First-principles data

Formula  Space group  Case  Functional  Calculated band gap [eV]  experiment
rhombohedral GeTe  -  -0.8% biaxial strain in the (0001) plane  PBEsol  0.3  unstrained GeTe (R3m): optical gap 0.8 eV (crystalline, approximate absorption edge, probably Burstein-shifted above the true gap)
ordered MoS0.25Se1.75  P3m1  -1.5% biaxial strain in the (0001) plane  PBE+D3(BJ)  0.6  -
ordered Cd0.75Zn0.25Se  P3m1  -  PW91  0.5  -
TiO2  Pnma  -4.5% biaxial strain in the (001) plane, other dimensions held  PBE  3.2  unstrained TiO2 (anatase, I41/amd): band gap 3.2 eV
rock salt SnTe  Fm-3m  -  RPBE+SOC  0.2  band gap 0.18 eV (NaCl type, 300 K)
ordered Hf0.75Zr0.25O2  P-42m  +2.4% biaxial strain in the (001) plane  LDA  3.8  -
In3PAs2  Imm2  -  r²SCAN+D3(BJ)  0.5  In3PAs2 (alloy, F-43m): band gap 0.7 eV (0 K, transmission edge and photoluminescence)
GaAlO3  Cm  +3% uniaxial strain along [001]  HSE06@PBE  4.8  GaAlO3 (alloy, R-3c): band gap 6.45 eV (film, XPS energy-loss onset)
Cs2LiGaH4F2  C2/m  +1% uniaxial strain along [001]  HSE06@PBE  3.5  -
Ce2SnO6  P-3m1  -  BLYP+U  1.6  -
InTe  -  sheet  LDA  1.3  -
ReWS4  P-6m2  -  LDA (VWN)  0.0  -